When CdHgSSe in R3m (-1.5% biaxial strain in the (0001) plane) is calculated with PET-OMAD-S (machine-learned potential), the atomic volume is 26 Å³/atom.

Experiment gives Pt (Fm-3m) a volume of 15.09 Å³/atom (diffraction). We ran r2SCAN on Pt in Fm-3m and found that its atomic volume is 15 Å³/atom.

We ran HSE06 on K2NiF4-type Sr2HfO4 and found that its calculated E_gap is 5.2 eV.

When LiFe2ZnAs2 in P4mm is calculated with SCAN, the density of states N(E) averaged over approximately E_F ± 0.2 eV is 0.464 states/eV per atom.